According to r²SCAN+U, Mo₃Zn₂O₈ (P6₃mc) has a total magnetic moment per atom of 0.00 Bohr magnetons per atom. In the lab, WPbO4 (I41/a) shows a formation enthalpy of -1121 kJ/mol (298 K, Kubaschewski's thermochemical tables). At the DFT-r2SCAN level, WPbO₄ (P2₁3) shows a formation energy per atom of -2.05 eV/atom.